crystal	space group	case	expt.	functional	result
MgPd5	#65	external pressure of 3 GPa	-	r²SCAN	lattice constant a 3.839 Å; lattice constant b 11.79 Å; lattice constant c 3.918 Å; density 10.42 g/cm³; mean distance to the nearest neighbour 2.741 Å; shortest distance from Pd to its first shell of neighbours 2.739 Å
C2H6Zn	#14	external pressure of 0.5 GPa	C2H6Zn (P21/c): a = 7.457 Å (single crystal, 150 K, single-crystal X-ray diffraction, on the paper's own axes)	HSE06+D3	lattice constant a 3.888 Å; lattice constant b 6.772 Å; lattice constant c 7.378 Å; density 1.870 g/cm³; mean distance to the nearest neighbour 1.186 Å; shortest distance from Zn to its first shell of neighbours 1.935 Å
SrLaAuSTe2	Cmcm	+1.6% biaxial strain in the (001) plane	-	r²SCAN	lattice constant a 4.486 Å; lattice constant b 14.89 Å; lattice constant c 10.81 Å; density 6.536 g/cm³; mean distance to the nearest neighbour 2.824 Å; shortest distance from Au to its first shell of neighbours 2.678 Å
IrSrZn2	#8	-	-	r²SCAN	lattice constant a 7.534 Å; lattice constant b 4.357 Å; lattice constant c 5.939 Å; density 7.717 g/cm³; mean distance to the nearest neighbour 2.664 Å; mean distance from Zn to its 6 nearest neighbours 2.584 Å